First-principles data

AgCuAl2O4 (silver copper aluminum oxide) (No. 187) (at a pressure of 9 GPa) was studied in PET-MAD-S 1.6 (machine-learned potential), where its cell volume per atom equals 10.0 Å³ per atom. the Mn-Fe-Co compound MnFe2Co2 (No. 69) was studied in MACE-MPA-0 (machine-learned potential) (remark: doubtful: it relaxed to a cell whose proportions differ from the given one's by over 8%), where its cell volume per atom equals 11.4 Å³ per atom. Within MACE-MPA-0 (machine-learned potential), Al3AsSb2 (No. 156) is found to have a cell volume per atom of 27.6 Å³ per atom. Within PBE+D3(BJ), arsenous iodide (No. 148) is found to have a cell volume per atom of 36.2 Å³ per atom. Experiment gives it a volume of 40.19 Å³/atom (diffraction).